## delafossite CuGaO2 in R-3m
r²SCAN+D4 results
volume per atom: 11 Å3/atom
expt.: volume = 11.32 Å³/atom (diffraction)

## MnSnAs2O8 in C2/m
DFT (PBE) results
volume per atom: 14 Å3/atom